Computed values

## rutile SnO₂ in P4₂/mnm
PBEsol on HSE06 bands + spin-orbit coupling results
one-third of the trace of the electron mobility tensor at room temperature: 376.4 cm² V⁻¹ s⁻¹
electron mobility perpendicular to the c axis at room temperature: 324.2 cm² V⁻¹ s⁻¹
c-axis electron mobility at room temperature: 480.9 cm² V⁻¹ s⁻¹
μn (∥ stress, 300 K): 480.9 cm² V⁻¹ s⁻¹
average μe perpendicular to the stress direction at room temperature: 324.2 cm² V⁻¹ s⁻¹
experiment: electron mobility 240 cm²/(V s) (approximate), electron mobility 260 cm²/(V s), electron mobility 250 cm²/(V s) (bulk, approximate value)

## 10H-SiC in P3m1, biaxial ε∥ = +0.5%, (10-10) plane
PET-OMat-S (machine-learned potential) results
atomic volume: 10.6 Å³/atom
experiment: unstrained SiC (P3m1): volume 10.34 Å³/atom (diffraction)

## Mg3VO4 in Cmmm
DFT (r2SCAN) results
remark: not the ground state
enthalpy of formation: -2.75 eV/atom

## RbKAuAs in P21/m, -2.25% biaxial strain in the (010) plane
DFT (PBEsol) results
atomic volume: 29.6 Å³/atom

## Ti₄Bi₂Sb₅As in Amm2
BEEF-vdW results
N(E) within ~0.4 eV of EF: 0.505 states/eV per atom
E_mix (ref. Ti₂BiSb₃ and Ti₂BiAs₃, both Fmm2): 8.623 meV/atom

## Ga₄AlP₂As₃ in R3m
DFT (PBEsol) results
enthalpy of formation: -0.38 eV/atom

## TaNb₆Pd in Pm-3
BEEF-vdW results
atomic volume: 18.1 Å³/atom

## CaSiSeO₆ in P312
RPA@r²SCAN results
enthalpy of formation: -2.16 eV/atom

## LuAlCO in P6₃mc, at the lattice parameters of ScAlCO
HSE12s results
theoretical smallest valence-to-conduction band gap at the same k-point: 3.432 eV

## Cu₂GeO₃ in Imm2
hybrid DFT (HSE06) results
remark: doubtful: it includes the strain energy of another functional's geometry
enthalpy of formation: -0.93 eV/atom

## Cs₅AuO₂Te in P4/mmm
PET-OMat-S (machine-learned potential) results
remark: without LO-TO splitting
ω_max(Γ): 539 cm⁻¹

## MnPd₅ in P-62m, sheared by +6.75% between the [1-100] and [11-20] axes
PBEsol+SOC results
remark: not the ground state
net magnetic moment μ: 0.80 μ_B/atom